ordered Cd₀.₇₅Zn₀.₂₅Se in Cm, #8 by DFT (PBEsol) => shortest interatomic distance d_min 2.463 Å
Ta₅Sc₅Ge₆ in Pm, #6 by DFT-LDA (remark: doubtful: it includes the strain energy of another functional's geometry) => heat of formation -0.60 eV atom⁻¹
ordered AlP₀.₇₅As₀.₂₅ (112̄0) in R3m, #160, 9.8 Å film by DFT-LDA (remark: doubtful: it includes the strain energy of another functional's geometry) => surface energy σ 1.05 J/m2
CdSnP2 in R3m, (11-20) surface, 8.5 Å film by DFT (PBE) => calculated lowest direct band-gap energy E_dir 0.564 eV [measured: bulk CdSnP2 (chalcopyrite, I-42d): band gap 1.17 eV (298 K, direct)]
ordered MoAs₀.₅P₀.₅ in Pmc2₁, #26 by DFT (PBE) => heat of formation -0.40 eV atom⁻¹
Ti₂CN in R3̄m, #166, P dopant on a C site, 1 in 7 by DFT-LDA => density of states within about 0.4 eV of the Fermi energy 0.336 states/eV per atom
CuInO2 in P63/mmc, N substituting for O, 25% N by DFT (PBEsol) (remark: doubtful) => net spin magnetisation per cell 0.977 μB
CsK3Cl4 in Pm-3m by PET-MAD-S 1.6 (machine-learned potential) => average volume per atom 34.9 Å³ per atom
BiGaZnNi in P3m1, #156 by DFT-LDA => density of states within about 0.2 eV of the Fermi energy 0.367 states/eV per atom, avg. Fermi velocity v_F 8.227 10⁵ m/s
gallium antimonide (GaSb), slab cut parallel to the (101̄0) plane, about 11 Å thick, with P for the outermost Sb by DFT (PBE) => EA 4.49 eV
GeSi5N8 in F-43m, neutral N vacancy (next to 4 Si), 28-atom cell by DFT (PBEsol) => calculated energy separation between the highest filled and lowest empty states 0.000 eV
Mo₂WS₃Se₃ in Cm, #8 by MACE-MPA-0+D3(BJ) (machine-learned potential) => heat of formation -0.82 eV atom⁻¹
beta-copper(I) tetraiodomercurate(II) in I4̄2m, #121, (101) face, 16.7 Å film by hybrid DFT (HSE06) => valence band maximum below the vacuum level 6.17 eV
InAlPAs in P3m1, (11-20) surface, 8.2 Å film by PBE+D3(BJ) => valence band maximum below the vacuum level 5.45 eV
zinc aluminate spinel in Fd3̄m, #227 by rSCAN => average volume per atom 9.4 Å³ per atom [measured: volume 9.46 Å³/atom (diffraction)]
Ta3CN2 in Amm2, (010) surface, 13.8 Å film by DFT (r2SCAN) => density of states within about 0.2 eV of the Fermi energy 0.324 states/eV per atom
ordered WS₀.₇₅Se₁.₂₅ in P3m1, #156 by PBE+D3(BJ) => lattice parameter a 3.231 Å, c lattice constant 25.10 Å
ordered Li₂ZnSi₀.₅Ge₀.₅O₄ in Pm, #6 by SevenNet-0 (machine-learned potential) => average volume per atom 10.9 Å³ per atom
MgGeO3 in R32 by SevenNet-0 (machine-learned potential) => G_VRH 86.24 GPa, Young's modulus (Voigt–Reuss–Hill average) 220.7 GPa, elastic modulus C11 291.1 GPa, elastic modulus C12 130.5 GPa, elastic modulus C13 90.80 GPa, elastic modulus C33 296.4 GPa
Ti3NbN4 in R-3m by PET-OMat-S (machine-learned potential) => heat of formation -1.57 eV atom⁻¹
MgCd2ZnO4 in Pm, neutral Cd vacancy (site 2 of 2), 32-atom cell, from the pure elements by SevenNet-0 (machine-learned potential) => formation enthalpy 3.75 eV
InGaTe5 in I-4 by DFT (r2SCAN) => hole conductivity effective mass (directional harmonic mean) 0.334 m_0
Cd₂PCl (112̄0) in P3m1, #156, 6.5 Å film by hybrid DFT (HSE06) => calculated band gap 1.98 eV
hcp Ru in P63/mmc, (10-10) surface, 7.0 Å film by EAM (force field) => surface energy σ 2.93 J/m2
silver niobate (AgNbO₃) in P4/mbm, #127 by MACE-MPA-0 (machine-learned potential) => heat of formation -1.91 eV atom⁻¹
Co₂Ir in C2/c, #15 by DFT (PBE) => lattice parameter a 7.774 Å, lattice constant b 4.518 Å, c lattice constant 4.914 Å, mass density 14.03 g cm⁻³, average nearest-neighbour interatomic distance 2.562 Å, β (conventional cell) 121.8 degrees
zirconium disulfide (ZrS₂) in Pca2₁, #29, (100) face, 6.4 Å film by DFT-LDA (remark: doubtful: it includes the strain energy of another functional's geometry) => surface energy σ 1.12 J/m2
w-boron nitride (112̄0), 6.4 Å film by DFT (PBEsol) => valence band maximum below the vacuum level 6.52 eV
W₃Nb₂ (010) in Fmmm, #69, 6.8 Å film by DFT (PBEsol) => density of states within about 0.2 eV of the Fermi energy 1.004 states/eV per atom
NbV₂C₃ in P3̄m1, #164, W dopant on a vanadium site, 25% W by rev-vdW-DF2 => density of states within about 0.4 eV of the Fermi energy 0.492 states/eV per atom
HfZr3O8 in P1 by DFT (PBE) (remark: doubtful) => hole conductivity effective mass (directional harmonic mean) 2.485 m_0
Hf2Ti3CN4 in R-3m, B substituting for N (next to 3 Hf and 3 Ti), 8.33% B by DFT (r2SCAN) => lattice parameter a 3.123 Å, c lattice constant 37.85 Å, average of the 6 shortest interatomic distances from the doping site 2.224 Å, relative change in mean atomic volume 1.162 %